Computed values

trigonal HfTaC in P3m1 / r2SCAN meta-GGA (remark: doubtful: the cell is unstable against strain in DFT) / elastic tensor component C$_{11}$ 420.7 GPa / elastic tensor component C$_{12}$ 100.8 GPa / elastic tensor component C$_{13}$ 96.24 GPa / elastic tensor component C$_{33}$ 426.2 GPa / elastic tensor component C$_{44}$ -16.16 GPa
tetragonal Na$_{3}$V$_{6}$N$_{11}$ in P4bm, uniaxially strained by -2% along [100] / r2SCAN+D3(BJ) / average volume per atom 13.5 Å^3/atom
hexagonal NbSiC$_{2}$ in P6$_{3}$mc / DFT (PBEsol) / lattice parameter a 3.202 Å / c-axis length 10.97 Å / ρ 4.944 g/cm^3 / avg. NN distance r$_{NN}$ 1.953 Å / minimum first-shell distance around Nb 2.038 Å / longest Nb–neighbour distance in the first coordination sphere 2.183 Å
rhombohedral C in R$\bar{3}$m / rev-vdW-DF2 / min. optical phonon freq. at Γ (imag. as negative) 18.10 1/cm
SnGeSb2Te5 in Cm, +2% uniaxial strain along [001] / DFT (PBEsol) / calculated band gap E$_{g}$ 0.00 eV
monoclinic ordered Al$_{2}$Se$_{1.5}$Te$_{1.5}$ in P2/m, under biaxial strain of -0.75% in the (001) plane / PBE+D3(BJ) / longest Te–neighbour distance in the first coordination sphere 2.862 Å / relative change in the (001) interplanar spacing 1.044 %
tetragonal ordered Zr$_{0.5}$Ti$_{0.5}$CoP in P$\bar{4}$m2 / DFT-LDA (remark: doubtful) / CBM effective mass 1.87 m_0
Ti$_{3}$SnSe$_{8}$, sheet / HSEsol (remark: doubtful: the run may have ended in a false, metastable or unconverged electronic or spin state) / calculated band gap E$_{g}$ 0.20 eV
AgGaO2 in P3m1 / DFT (PBE) / lattice parameter a 3.202 Å / c-axis length 6.289 Å / ρ 6.231 g/cm^3 / avg. NN distance r$_{NN}$ 1.960 Å
cubic HfNiGe in F$\bar{4}$3m, under biaxial strain of +1% in the (001) plane / DFT (PBE) / calculated band gap E$_{g}$ 0.49 eV
ZrTaC2 in R-3m / DFT (PBEsol) / DOS within ~0.2 eV of E$_{F}$ 0.284 states/eV per atom / average electron speed at the Fermi level 7.256 10⁵ m/s / free-carrier plasma energy averaged over all directions 6.079 eV / ω$_{p}$ (basal plane) 5.920 eV / Drude plasma frequency for light polarized along c 6.385 eV / ρ$_{0λ}$ averaged over transport directions 10.27 10⁻¹⁶ Ω m²
hexagonal ordered Mg$_{0.2}$Zn$_{0.8}$O in P6$_{3}$mc / r2SCAN meta-GGA / ρ 5.122 g/cm^3 / avg. NN distance r$_{NN}$ 1.972 Å / lattice parameter a 3.250 Å / c-axis length 25.94 Å
monoclinic TaPtTe$_{4}$ in P2/m / r2SCAN+rVV10 / DOS within ~0.2 eV of E$_{F}$ 0.567 states/eV per atom
α-NaAlO$_{2}$, uniaxially strained by +0.5% along [1$\bar{1}$00] / PBE0@PBE / calculated minimum direct band gap 7.146 eV
chalcopyrite CdSiAs$_{2}$, under biaxial strain of +1.5% in the (001) plane / PBE+D3(BJ) / min. optical phonon freq. at Γ (imag. as negative) 41.28 1/cm
monoclinic MoCrC$_{2}$S$_{2}$ in P2/m / r2SCAN meta-GGA (remark: doubtful: it includes the strain energy of another functional's geometry) / formation energy from the elements 0.51 eV per atom
orthorhombic Ag$_{2}$S in Cmcm, under biaxial strain of -1.5% in the (001) plane / MACE-MPA-0 (machine-learned potential) (remark: doubtful: it relaxed to a cell whose proportions differ from the given one's by over 8%) / average volume per atom 22.7 Å^3/atom; vs measured: unstrained Ag2S (P21/c): volume 18.95 Å³/atom (diffraction)
rhombohedral NiHfO$_{3}$ in R$\bar{3}$ / SevenNet-l3i5 (machine-learned potential) (remark: without LO-TO splitting) / ω$_{max}$(Γ) 624 1/cm
trigonal NiAg$_{2}$In in P3m1, pressurized to 2 GPa / DFT (PBEsol) / average volume per atom 16.1 Å^3/atom
monoclinic HfSi$_{5}$N$_{8}$ in Pm / MACE-MPA-0 (machine-learned potential) / isotropic shear modulus μ (Hill approximation) 75.01 GPa / VRH Young's modulus 200.6 GPa / Poisson's ratio ν$_{H}$ in the Hill approximation 0.337 / polycrystalline longitudinal sound velocity 8.291 km/s / v$_{t}$ (polycrystal) 4.110 km/s / Debye temperature Θ$_{D}$ from the average sound velocity 608.2 K
monoclinic Ge$_{2}$BiSb$_{3}$Te$_{8}$ in Pm / rev-vdW-DF2 (remark: doubtful: the gap is so narrow that the bands may be inverted) / CBM effective mass 0.12 m_0
trigonal InGaNSb in P3m1, under biaxial strain of +3% in the (0001) plane / r2SCAN meta-GGA / DOS within ~0.2 eV of E$_{F}$ 0.168 states/eV per atom
Zr3Ta2Nb2N7 in R3m / PET-OMAD-S (machine-learned potential) / bulk modulus K 267 GPa
monoclinic HfVO$_{4}$ in Pc, under biaxial strain of -2% in the (001) plane / DFT (PBEsol) / net magnetic moment μ 0.17 μB per atom